{"compound": "ordered Ge0.75Sn0.25O2", "space_group": "Immm", "method": "PBEsol", "density [g/cm³]": 6.345, "mean distance to the nearest neighbour [Å]": 1.906, "lattice constant a [Å]": 5.948, "lattice constant b [Å]": 6.345, "lattice constant c [Å]": 6.444, "mean distance from the Sn site to its 6 nearest neighbours [Å]": 2.029}
{"compound": "Fe6Co5Ni", "space_group": "Cmmm", "system": "under biaxial strain of -1% in the (001) plane", "method": "r2SCAN", "lattice constant a [Å]": 3.979, "lattice constant b [Å]": 11.93, "lattice constant c [Å]": 5.736, "density [g/cm³]": 8.396, "mean distance to the nearest neighbour [Å]": 2.443, "shortest distance from Co to its first shell of neighbours [Å]": 2.439}
{"compound": "ordered Ga0.75Al0.25P", "space_group": "Amm2", "system": "under biaxial strain of -1.5% in the (001) plane", "method": "PBEsol", "lowest optical phonon at the zone centre (negative if imaginary) [cm⁻¹]": 71.31, "mean electronic relative permittivity": 9.975, "long-wavelength refractive index (mean over directions)": 3.158}
{"compound": "Cs2PbCdCl6", "space_group": "P4/mmm", "system": "under biaxial strain of -0.5% in the (001) plane", "method": "WC", "mean electron mass [m_e]": 0.37}
{"compound": "KCeHf2O6", "space_group": "Amm2", "system": "under 15 GPa pressure", "method": "rSCAN", "net moment [μB/atom]": 0.10}
{"compound": "CoSb2", "space_group": "Pnnm", "system": "+2% uniaxial strain along [010]", "method": "PET-MAD-S 1.6 (machine-learned potential)", "volume [Å³/atom]": 20.4}
{"compound": "BaPbSn2O6", "space_group": "P4/mmm", "system": "+0.5% uniaxial strain along [001]", "method": "r2SCAN", "mean transverse strain [%]": -0.121}
{"compound": "Mg2SnZnO4", "space_group": "I4mm", "system": "under 4 GPa pressure", "method": "PBEsol", "volume [Å³/atom]": 11.2}
{"compound": "ordered CdS0.8Se0.2", "space_group": "R3m", "method": "PBEsol", "energy of formation [eV/atom]": -0.60}
{"compound": "AgCu2Sn", "space_group": "R3m", "method": "PET-MAD-S 1.6 (machine-learned potential)", "volume [Å³/atom]": 15.8}
{"compound": "erbium monosulfide", "space_group": "F-43m", "method": "PBE", "lattice constant a [Å]": 6.222, "density [g/cm³]": 5.497, "mean distance to the nearest neighbour [Å]": 2.694, "shortest distance from Er to its first shell of neighbours [Å]": 2.694, "longest distance from Er to its first shell of neighbours [Å]": 2.694, "experiment": "ErS (Fm-3m): density = 8.38 g/cm³"}
{"compound": "SnSiO4", "space_group": "Cmmm", "method": "LDA", "lowest optical phonon at the zone centre (negative if imaginary) [cm⁻¹]": 98.23}
{"compound": "ordered W0.5Mo0.5O3", "system": "ultrathin sheet, uniaxial ε = -1.2% along the shortest lattice translation", "method": "HSE06@PBE", "remark": "doubtful", "electron affinity [eV]": 6.34}
{"compound": "YAl2P", "space_group": "P6222", "method": "PBE", "energy of formation [eV/atom]": -0.35}
{"compound": "lanthanum silver oxysulfide", "space_group": "P3m1", "system": "under biaxial strain of -0.8% in the (0001) plane", "method": "PBE", "remark": "without LO-TO splitting", "top optical phonon [cm-1]": 275}
{"compound": "ZrSiC2", "space_group": "P3m1", "system": "P3m1 ordering, 12% unlike pairs", "method": "PBEsol", "energy relative to the P63mc order [meV/atom]": -93.39}
{"compound": "KBiHf2O6", "space_group": "Amm2", "system": "at 15 GPa", "method": "PBEsol", "longest distance from Hf to its first shell of neighbours [Å]": 2.066, "change in volume [%]": -7.990}
{"compound": "HfVO4", "space_group": "Cmmm", "system": "-3% biaxial strain in the (001) plane", "method": "PBEsol", "longest distance from V to its first shell of neighbours [Å]": 1.967, "strain normal to the (001) plane [%]": 2.604}
{"compound": "CuZn7C2", "space_group": "P4/mmm", "method": "r2SCAN", "remark": "doubtful", "density of states at the Fermi level [states/eV per atom]": 0.317}
{"compound": "TiWRuAl2", "space_group": "I4mm", "system": "[100] axis strained uniaxially by +1%", "method": "r2SCAN", "lattice constant c [Å]": 15.17, "density [g/cm³]": 8.685, "mean distance to the nearest neighbour [Å]": 2.635, "shortest distance from W to its first shell of neighbours [Å]": 2.671, "longest distance from W to its first shell of neighbours [Å]": 3.194, "mean transverse strain [%]": -0.407}
{"compound": "B2PN", "space_group": "P-4m2", "method": "PBEsol", "calculated band gap [eV]": 0.36}
{"compound": "FeCo2Pt", "space_group": "Fm-3m", "method": "PBE", "remark": "doubtful: the cell is unstable against strain in DFT", "elastic constant C11 [GPa]": 166.5, "elastic constant C12 [GPa]": 213.8, "elastic constant C44 [GPa]": 98.88}
{"compound": "NASICON-type RbSn2P3O12", "system": "[0001] axis strained by +1.6%, remaining dimensions unchanged", "method": "PBEsol", "calculated smallest direct gap [eV]": 3.484}
{"compound": "hexagonal cupric selenide", "system": "under 6 GPa pressure", "method": "PET-OMAD-S (machine-learned potential)", "volume [Å³/atom]": 18.1, "experiment": "CuSe (P63/mmc) at ambient pressure: volume = 19.31 Å³/atom (diffraction)"}